Crystal  Space group  System  Functional  Remark  Result  experiment
antiferrodistortive strontium titanium oxide  -  -  DFT (PBE)  doubtful  hole effective mass m$_h$* harmonically averaged over directions 1.517 m_0  -
AlGa$_2$Sb$_3$Te$_9$  -  freestanding sheet  MACE-MPA-0 (machine-learned potential)  -  formation energy per atom -0.20 eV/atom  -
ScTi$_6$V  P-6m2  -  r2SCAN+rVV10  -  N(E) within ~0.2 eV of E$_F$ 0.943 states/eV per atom  -
Al$_4$Co$_2$Ti  Cm  -2.25% axial strain in the [001] direction  DFT-LDA  -  N(E) within ~0.2 eV of E$_F$ 0.652 states/eV per atom; strain energy 2.830 meV per atom; uniaxial tensile stress (negative in compression) -2.917 GPa  -
O$_8$Si$_2$SnTi  C2  -  r2SCAN meta-GGA  -  formation energy per atom -2.68 eV/atom  -
CdO$_3$Sn$_2$  P4/nmm  using the Sn$_2$ZnO$_3$ cell parameters  rev-vdW-DF2  -  N(E) within ~0.4 eV of E$_F$ 0.200 states/eV per atom  -
NiPd$_2$PtSi$_4$  Pm  -  DFT (PBE)  -  N(E) within ~0.2 eV of E$_F$ 0.304 states/eV per atom  -
lithium tellurite  Cmm2  -  MACE-MPA-0+D3(BJ) (machine-learned potential)  -  cell volume per atom 13.5 Å^3/atom  Li2TeO3 (C2/m): volume 27.53 Å³/atom (diffraction)
BaO$_7$SrV$_2$  Immm  -  PBE+U  -  cell volume per atom 13.4 Å^3/atom  -
NbO$_8$W$_3$  P2/m  -  revPBE  doubtful: it includes the strain energy of another functional's geometry  formation energy per atom -1.84 eV/atom  -
IrMoO$_8$Ru$_2$  Pmmm  -  DFT (PBEsol)  -  net magnetic moment μ 0.07 μB per atom  -
rock-salt ScN  Fm-3m  -  CHGNet 0.3.0 (machine-learned potential)  -  cell volume per atom 11.6 Å^3/atom  volume 11.46 Å³/atom (diffraction)
Ag3Cd  Pnnm  +1% biaxial strain in the (100) plane, other dimensions held  PET-OMat-S (machine-learned potential)  -  strain energy 1.949 meV per atom; average in-plane normal stress (+ tensile, − compressive) 1.640 GPa  -
ordered Mg$_{0.5}$Zn$_{0.5}$O  P3m1  P3m1 chemical order, 33% hetero-pairs  MACE-MPA-0 (machine-learned potential)  -  formation energy per atom -2.17 eV/atom  -
germanium oxide  C2/c  -  DFT (PBEsol)  -  min. NN distance for Ge 1.722 angstrom  -
ordered Mg$_{0.5}$Cd$_{0.5}$SnP$_2$  I-4  +1% isotropic strain within the (001) plane  HSE06@PBE  -  theoretical minimum direct band gap 1.547 eV  -
MoTi  Cmme  -  DFT-LDA  -  cell volume per atom 15.4 Å^3/atom  -
CrB-type vanadium monoboride  -  -  SCAN  -  N(E) within ~0.2 eV of E$_F$ 0.284 states/eV per atom; mean Fermi speed 4.044 10⁵ m/s  -
Hf$_2$O$_8$PbSi  I-4m2  -  mBJ  -  conduction-band effective mass 0.87 m_0  -
Al$_2$LuO$_6$Y  P-3m1  at p = 20 GPa  DFT (PBEsol)  -  cell volume per atom 10.4 Å^3/atom  -
Ag$_5$CuGe$_2$  Pm  -  DFT (PBEsol)  -  average nearest-neighbor distance at the 12-coordinate Ge site 2.833 angstrom  -
B$_2$Ca$_2$HgO$_6$  R-3m  -  mBJ  -  conduction-band effective mass 0.47 m_0  -
scandium aluminate  R3c  -  SevenNet-0 (machine-learned potential)  -  min. optical phonon freq. at Γ (imag. as negative) 227.4 cm-1  -
Mn2ZrTiO6  R3  +1.2% biaxial strain in the (0001) plane  DFT (PBEsol)  not the ground state  net magnetic moment μ 1.00 μB per atom  -
CoNiSb$_6$  C2/m  +1% isotropic strain within the (001) plane  DFT (PBE)  -  cell volume per atom 24.5 Å^3/atom  -
Co$_4$Ni$_2$Ru  Cm  -1.6% isotropic strain within the (010) plane  DFT (PBEsol)  -  net magnetic moment μ 0.96 μB per atom  -
As$_2$BiCd$_3$N  P-6m2  at p = 3 GPa  r2SCAN meta-GGA  -  N(E) within ~0.2 eV of E$_F$ 0.157 states/eV per atom  -
monoclinic HfNbTi2O8  Cm  +1.6% biaxial strain in the (100) plane  DFT (PBEsol)  -  cell volume per atom 13.1 Å^3/atom  -
La2ScIn9  P-3m1  -  WC  doubtful: it includes the strain energy of another functional's geometry  formation energy per atom -0.45 eV/atom  -
CuPt-ordered InGaAs2  R3m  -  PET-OMAD-S (machine-learned potential)  -  aggregate shear-wave velocity V$_S$ 2.306 km s⁻¹; θ$_D$ from elastic constants 259.9 K  -
AsGa$_7$P$_6$  Cm  -  PET-MAD-S 1.6 (machine-learned potential)  -  θ$_D$ from elastic constants 401.7 K  -
TiTaSiGe  Pmm2  +2% uniaxial strain along [010]  DFT (PBEsol)  -  N(E) within ~0.2 eV of E$_F$ 0.488 states/eV per atom; strain energy 0.856 meV per atom; uniaxial tensile stress (negative in compression) 1.523 GPa  -